Calculated properties

HSE06 gives Cu1 K1 Se3 Zr1 (Cmcm) a calculated direct band gap of 1.01 eV and a calculated Eg (with SOC) of 0.96 eV. Experimentally, Cu1 K1 Se3 Zr1 (Cmcm) has a band gap of 0.9 eV (powder, diffuse reflectance).

HSE06 gives Al3 Co1 O6 (Pc) a calculated direct band gap of 4.23 eV.

HSE06 predicts that F1 Ga1 H2 O2 (P2_1/c) has a calculated direct band gap of 6.12 eV, a calculated Eg (with SOC) of 6.10 eV, a D_calc of 4.00 g/cm^3 and an energy relative to competing phases of 8 meV per atom.

HSE06 gives Ag1 Li3 S6 Se2 Y4 (R-3m) a calculated direct band gap of 2.84 eV and a calculated Eg (with SOC) of 2.54 eV.

HSE06 gives GdY7Si8O28 (P1) a calculated direct band gap of 6.98 eV.

HSE06 predicts that In2 O7 Sb1 Y1 (Cmcm) has a calculated direct band gap of 3.42 eV and a calculated Eg (with SOC) of 3.32 eV.

HSE06 predicts that Al2 Mg1 P4 Si1 (Pmn2_1) has a calculated direct band gap of 2.70 eV.

HSE06 predicts that O4 Sb1 Sc1 (P2/c) has a calculated direct band gap of 4.85 eV and a calculated Eg (with SOC) of 4.81 eV.